Calculated properties

According to PBEsol, Nb4Au (Fmmm) (remark: without LO-TO splitting) has an ω_max(Γ) of 209 cm-1.

At the rVV10 level, NbMoS3Se (P3m1) (+1.5% uniaxial strain along [11-20], other dimensions held) (remark: without LO-TO splitting) shows an ω_max(Γ) of 393 cm-1.

At the r2SCAN level, LaNiAl4Ge2 (R-3m) (-1% equibiaxial strain in (0001)) (remark: without LO-TO splitting) shows an ω_max(Γ) of 336 cm-1.

At the SevenNet-l3i5 (machine-learned potential) level, Ti2CuAg3 (P-6m2) (+1.5% equibiaxial strain in (11-20)) (remark: without LO-TO splitting) shows an ω_max(Γ) of 204 cm-1.

At the HSE06 level, C11b Ti2Pd (-3% equibiaxial strain in (100)) (remark: without LO-TO splitting) shows an ω_max(Γ) of 335 cm-1.

At the r2SCAN level, Al3BP4 (P-4m2) (remark: without LO-TO splitting) shows an ω_max(Γ) of 638 cm-1.

According to PET-MAD-S 1.6 (machine-learned potential), Mg2C3 (C2/m) (+1.5% equibiaxial strain in (100)) (remark: without LO-TO splitting) has an ω_max(Γ) of 1743 cm-1.

At the HSE06 level, ordered In0.75Ga0.25P0.5Sb0.5 (C2/m) (remark: without LO-TO splitting) shows an ω_max(Γ) of 225 cm-1.

At the MACE-MPA-0 (machine-learned potential) level, HgO2 (Pa-3) (at 10 GPa) (remark: without LO-TO splitting) shows an ω_max(Γ) of 739 cm-1.

According to r2SCAN, BeCd2ZnS4 (R3m) (remark: without LO-TO splitting) has an ω_max(Γ) of 608 cm-1.

At the r2SCAN level, CaPbF6 (Fm-3m) (remark: without LO-TO splitting) shows an ω_max(Γ) of 580 cm-1.

At the PBEsol level, LiC (Immm) (remark: without LO-TO splitting) shows an ω_max(Γ) of 1887 cm-1. Measurements on it find a highest zone-centre phonon of 1872 cm⁻¹ (powder, Raman at room temperature).